Simulation summary

TaNa7O6 [R3] was studied in r²SCAN+D3(BJ), where its theoretical direct band gap equals 3.463 eV.

Cs2KInCl4 [P2/m] was studied in r2SCAN, where its effective mass of electrons equals 0.68 m₀.

Within HSEsol, ZrAuAl [P63/mmc] (-3% uniaxial strain along [11-20]) is found to have a cell volume per atom of 17.8 Å³ per atom.

AlCa2LiO4 [I-42m] was studied in HSE06, where its theoretical direct band gap equals 5.399 eV.

Within DD-RSH-CAM, K2RuO2Cl4 [I4/mmm] is found to have a theoretical E_gap of 5.11 eV.

eta-Hf3N2 [R-3m] was studied in HSE06, where its electronic density of states near the Fermi level (within about 0.2 eV) equals 0.206 states/eV per atom.

Within r²SCAN+SOC, NbV2C [Cmcm] is found to have an electronic density of states near the Fermi level (within about 0.2 eV) of 0.452 states/eV per atom.

Al2Co2Si [P-3m1] (-1% [0001] uniaxial strain) was studied in PBEsol, where its cell volume per atom equals 12.6 Å³ per atom.

Au2PtTi [Cmcm] was studied in AM05, where its electronic density of states near the Fermi level (within about 0.2 eV) equals 0.771 states/eV per atom.

Within MACE-MPA-0 (machine-learned potential), AgW5 [Cmmm] ((001) biaxial strain, ε = +1%) is found to have a cell volume per atom of 16.5 Å³ per atom.

Within r2SCAN, Pt3Mg3Ge [R-3m] (using the Mg3Rh3Ge cell parameters) is found to have an average nearest-neighbor distance of 2.602 Å and a Pt-site bond length averaged over the 12 nearest neighbours of 2.764 Å.

Within r²SCAN+rVV10, SiP [R3m] is found to have a cell volume per atom of 20.5 Å³ per atom. Experiment gives SiP (Cmc21) a volume of 20.64 Å³/atom (293 K, diffraction).